Computed values

r2SCAN meta-GGA run on Co21B6Sb2 in Fm-3m finished: bulk modulus = 209 GPa
r2SCAN meta-GGA run on Ba3SrTa2O9 in P-3m1 finished: bulk modulus = 105 GPa
r2SCAN+U run on Ta2VO6 in P-31m finished: bulk modulus = 126 GPa
r2SCAN meta-GGA run on tetragonal Cr2B finished: bulk modulus = 313 GPa
r2SCAN meta-GGA run on ZnSO4 in Pnma finished: bulk modulus = 77 GPa
r2SCAN+U run on CuCoF4 in Cmmm finished: bulk modulus = 121 GPa
r2SCAN meta-GGA run on Ba2BiIrO6 in Fm-3m (remark: In frozen waves, with the same functional and other k-points, the mode nearest to the one at 146i cm⁻¹ lies at 93i, so that frequency is doubtful; In frozen waves, with the same functional and other k-points, the mode nearest to the one at 311 cm⁻¹ lies at 283, so that frequency is doubtful) finished: bulk modulus = 142 GPa
r2SCAN meta-GGA run on La5AgPb3 in P63/mcm finished: bulk modulus = 49 GPa
r2SCAN meta-GGA run on Cu2As2O7 in C2/m finished: bulk modulus = 63 GPa
r2SCAN meta-GGA run on PrCdTl in P63/mmc finished: bulk modulus = 55 GPa
r2SCAN meta-GGA run on Y3TaO7 in Cmcm finished: bulk modulus = 172 GPa
r2SCAN meta-GGA run on CsZnPO4 in Pna21 finished: bulk modulus = 46 GPa
r2SCAN meta-GGA run on SrRuO3 in I4/mcm finished: bulk modulus = 189 GPa [lab value: SrRuO3 (Pnma): bulk modulus = 171.7 GPa (polycrystal, 97% dense, ultrasonic pulse-echo)]
r2SCAN meta-GGA run on BaAg2As2 in I4/mmm finished: bulk modulus = 63 GPa
r2SCAN meta-GGA run on tetragonal CaTiO3 in I4/mcm finished: bulk modulus = 188 GPa [lab value: CaTiO3 (orthorhombic perovskite, Pnma): bulk modulus = 181 GPa (300 K, high-pressure XRD equation of state)]
r2SCAN meta-GGA run on Ba7Ir6O19 in C2/m (remark: In frozen waves, with the same functional and other k-points, the mode nearest to the one at 101i cm⁻¹ lies at 73i, so that frequency is doubtful) finished: bulk modulus = 110 GPa
r2SCAN meta-GGA run on LaNb4O6 in P4/mmm (remark: In frozen waves, with the same functional and other k-points, the mode nearest to the one at 116 cm⁻¹ lies at 137, so that frequency is doubtful) finished: bulk modulus = 214 GPa
r2SCAN meta-GGA run on Ag2IrF6 in C2/m (remark: In frozen waves, with the same functional and other k-points, the mode nearest to the one at 582i cm⁻¹ lies at 556i, so that frequency is doubtful) finished: bulk modulus = 58 GPa
r2SCAN meta-GGA run on Sn6SiO8 in P63mc finished: bulk modulus = 39 GPa
r2SCAN meta-GGA run on YRh5 in P6/mmm finished: bulk modulus = 197 GPa
r2SCAN meta-GGA run on Bi2TeO6 in Cmce finished: bulk modulus = 116 GPa
r2SCAN+rVV10 run on tetragonal InTe in I4/mcm finished: bulk modulus = 25 GPa [lab value: bulk modulus = 28.7 GPa (high-pressure diffraction)]
r2SCAN meta-GGA run on SrZrO3 in Cmcm finished: bulk modulus = 160 GPa [lab value: SrZrO3 (Pnma): bulk modulus = 157 GPa (powder, quoted from McKnight et al. and Knight and Bull)]
r2SCAN+U run on CaNiO3 in P63mc finished: bulk modulus = 86 GPa
r2SCAN+rVV10 run on MoO3 in Cmcm finished: bulk modulus = 38 GPa
r2SCAN+U run on GdNiO3 in Pnma (remark: In frozen waves, with the same functional and other k-points, the mode nearest to the one at 321i cm⁻¹ lies at 257i, so that frequency is doubtful) finished: bulk modulus = 178 GPa
r2SCAN meta-GGA run on η-Cu2In finished: bulk modulus = 115 GPa
r2SCAN meta-GGA run on SrCu2(BO3)2 in I4/mcm finished: bulk modulus = 59 GPa
r2SCAN meta-GGA run on RbSc(SO4)2 in P-3m1 finished: bulk modulus = 25 GPa
r2SCAN meta-GGA run on tetragonal SrSnO3 in I4/mcm finished: bulk modulus = 161 GPa
r2SCAN meta-GGA run on GaMo4Te4Se4 in F-43m finished: bulk modulus = 65 GPa
r2SCAN meta-GGA run on Bi3NbO7 in C2221 finished: bulk modulus = 118 GPa